Computed values

We ran RPBE on Al2CoRh (space group P4/mmm) (uniaxial [100] strain of -0.75%) and found that its DOS within ~0.2 eV of E_F is 0.391 states/eV per atom, its ⟨v_F⟩ is 3.624 10⁵ m/s, its strain-induced change in total energy is 0.713 meV atom⁻¹ and its uniaxial stress (+ tensile, − compressive) is -2.089 GPa.

We ran r2SCAN on Ca3In (space group Fm-3m) ((111) in-plane biaxial strain of +1.5%) and found that its DOS within ~0.2 eV of E_F is 0.655 states/eV per atom, its ⟨v_F⟩ is 4.384 10⁵ m/s, its strain-induced change in total energy is 3.061 meV atom⁻¹ and its average in-plane stress (tensile positive) is 0.954 GPa.

When ordered W0.5Mo0.5 (space group Cmmm) (cell parameters taken from TaMo) is calculated with LDA, the DOS within ~0.2 eV of E_F is 0.544 states/eV per atom and the ⟨v_F⟩ is 7.526 10⁵ m/s.

When Al2O6PbSn (space group Fm-3m) is calculated with PBE, the DOS within ~0.2 eV of E_F is 0.426 states/eV per atom.

When HfTiTaN3 (space group P3m1) is calculated with LDA, the DOS within ~0.2 eV of E_F is 0.371 states/eV per atom.

We ran AM05 on BiFeTe3 (space group Pm-3m) and found that its DOS within ~0.2 eV of E_F is 1.064 states/eV per atom, its spin polarisation in the vicinity of the Fermi level is -36.85 % and its highest spin moment of any atom is 2.380 Bohr magnetons.

We ran LDA on Heusler LiAg2In (space group Fm-3m) and found that its DOS within ~0.2 eV of E_F is 0.274 states/eV per atom and its ⟨v_F⟩ is 12.54 10⁵ m/s.

When CN4Zr5 (space group R-3m) is calculated with PBE, the DOS within ~0.2 eV of E_F is 0.303 states/eV per atom.

We ran revPBE on a freestanding sheet of Al2I2Te and found that its DOS within ~0.2 eV of E_F is 0.323 states/eV per atom.

We ran r2SCAN on HgLi4Rh2Si (space group R3m) and found that its DOS within ~0.2 eV of E_F is 0.360 states/eV per atom.

When FeGe4Mn (space group I422) is calculated with PBEsol, the DOS within ~0.2 eV of E_F is 0.536 states/eV per atom, the spin polarisation in the vicinity of the Fermi level is -22.32 % and the highest spin moment of any atom is 1.346 Bohr magnetons.

When ordered Zr0.5Ti0.5Si (space group Pmmm) is calculated with LAK, the DOS within ~0.2 eV of E_F is 0.441 states/eV per atom.

We ran PBEsol on a freestanding sheet of ferrous sulfide (FeS) and found that its DOS within ~0.2 eV of E_F is 0.503 states/eV per atom.

We ran revTPSS on BFN (Ba2FeNbO6) (space group P4/mmm) ((001) in-plane biaxial strain of +1.5%) (remark: not the ground state) and found that its DOS within ~0.2 eV of E_F is 0.230 states/eV per atom, its spin polarisation in the vicinity of the Fermi level is -38.22 % and its highest spin moment of any atom is 3.622 Bohr magnetons.

We ran r2SCAN on EuNbO3 (space group Pm-3m) (remark: doubtful) and found that its DOS within ~0.2 eV of E_F is 0.276 states/eV per atom and its spin polarisation in the vicinity of the Fermi level is 6.71 %.

When HfSe4Ta (space group C2/m) is calculated with PBE+D3(BJ), the DOS within ~0.2 eV of E_F is 0.350 states/eV per atom.

When ordered Si0.5Ge0.5 (space group I-4m2) (under 2 GPa pressure) is calculated with PBEsol, the DOS within ~0.2 eV of E_F is 0.354 states/eV per atom, the ⟨v_F⟩ is 13.36 10⁵ m/s and the ΔH relative to the wurtzite (B4) phase is 126.6 meV atom⁻¹.

When rock-salt zirconium mononitride (space group Fm-3m) is calculated with LAK, the DOS within ~0.2 eV of E_F is 0.334 states/eV per atom, the ⟨v_F⟩ is 10.22 10⁵ m/s, the G_H is 152.3 GPa, the VRH Young's modulus is 380.0 GPa, the elastic stiffness constant C11 is 527.3 GPa and the elastic stiffness constant C12 is 112.5 GPa. Experimentally, it has a shear modulus of 159 GPa (NaCl type), a Young's modulus of 510 GPa (fcc), a C11 of 471 GPa (295 K, neutron scattering) and a C12 of 88 GPa (rock salt).

When KCuNbN2 (space group P-4m2) is calculated with LDA, the DOS within ~0.2 eV of E_F is 0.499 states/eV per atom.

When a freestanding sheet of Nb3S4Se2 is calculated with r2SCAN, the DOS within ~0.2 eV of E_F is 0.890 states/eV per atom.

We ran r2SCAN on HfNbN2 (space group C2/m) (+2.4% uniaxial strain along [100], other dimensions held) and found that its DOS within ~0.2 eV of E_F is 0.336 states/eV per atom.

We ran GFN1-xTB (tight binding) on R8 germanium ((0001) in-plane biaxial strain of +0.8%) (remark: doubtful: the average over energy may be far from the value at the Fermi level itself, and can even change the other way) and found that its DOS within ~0.2 eV of E_F is 0.087 states/eV per atom.

We ran r2SCAN on C2TiVW (space group R3m) ((0001) in-plane biaxial strain of +1.2%) and found that its DOS within ~0.2 eV of E_F is 0.398 states/eV per atom, its strain-induced change in total energy is 4.764 meV atom⁻¹ and its average in-plane stress (tensile positive) is 5.777 GPa.

When bcc tantalum metal (under 2 GPa pressure) is calculated with PBEsol, the DOS within ~0.2 eV of E_F is 1.288 states/eV per atom, the ⟨v_F⟩ is 6.212 10⁵ m/s, the G_H is 71.58 GPa, the VRH Young's modulus is 193.4 GPa, the elastic stiffness constant C11 is 299.4 GPa and the elastic stiffness constant C12 is 174.5 GPa. Experimentally, Ta (Im-3m) at ambient pressure has a shear modulus of 68.61 GPa (298 K, quasi-isotropic). Experimentally, Ta (bcc, Im-3m) at ambient pressure has a C11 of 267 GPa (single crystal, 298 K) and a C12 of 158 GPa (single crystal). Experimentally, Ta (body-centered cubic, Im-3m) at ambient pressure has a Young's modulus of 186 GPa (298 K).